{"compound": "SnSiO4", "space_group": "Cmmm", "system": "(010) surface, 6.4 Å film", "method": "PBE0@PBE", "calculated direct band gap [eV]": 4.114}
{"compound": "MoSeTe", "space_group": "Cm", "method": "PBE+D3(BJ)", "hole effective mass mh* harmonically averaged over directions [mₑ]": 1.459}
{"compound": "dibismuth triselenide (Bi2Se3)", "space_group": "#62", "method": "r²SCAN", "remark": "doubtful: it includes the strain energy of another functional's geometry", "formation energy from the elements [eV atom⁻¹]": -0.39, "experiment": "Bi2Se3 (R-3m): formation enthalpy -33.9 kcal/mol (298 K, free-energy function of solid estimated, Knudsen effusion)"}
{"compound": "rubidium(I) oxide (Rb2O)", "space_group": "#166", "system": "(10-11) surface, 10.9-Å-thick slab", "method": "HSE06@PBE", "ionization potential [eV]": 2.91}
{"compound": "sphalerite zinc telluride", "method": "PBE", "V/N [Å³/atom]": 29.5, "experiment": "volume 28.22 Å³/atom (diffraction)"}
{"compound": "Ge2BiSbTe5", "space_group": "Cm", "system": "neutral Te vacancy (site 4 of 5), 36-atom cell", "method": "r2SCAN0", "remark": "doubtful", "calculated width of the largest electronic gap close to EF [eV]": 0.983, "calculated gap between the highest occupied and lowest unoccupied levels [eV]": 0.983}
{"compound": "(001) perovskite magnesium metagermanate surface", "system": "7.4-Å-thick slab", "method": "PBEsol", "ionization potential [eV]": 6.73}
{"compound": "Ga2AlAs3", "space_group": "Imm2", "system": "(100) surface, 8.0 Å film", "method": "PBE", "conduction band minimum below the vacuum level [eV]": 4.00}
{"compound": "ScGa2In3N6", "space_group": "C2/m", "method": "LAK", "remark": "doubtful: it includes the strain energy of another functional's geometry", "ΔH_mix relative to ScInN2 (R-3m) and GaInN2 (R-3m) [meV per atom]": 9.904}
{"compound": "(010) VTaNbC3 surface", "space_group": "#44", "system": "8.7-Å-thick slab", "method": "LDA", "DOS within ~0.2 eV of EF [states/eV per atom]": 0.453}
{"compound": "CoNiSi4", "space_group": "#166", "system": "neutral Co-on-Ni antisite, simulation box of 24 atoms", "method": "LDA", "DOS within ~0.4 eV of EF [states/eV per atom]": 0.225}
{"compound": "Ta", "space_group": "Im-3m", "system": "(110) surface, 7.0 Å film", "method": "PBEsol", "DOS within ~0.2 eV of EF [states/eV per atom]": 1.295}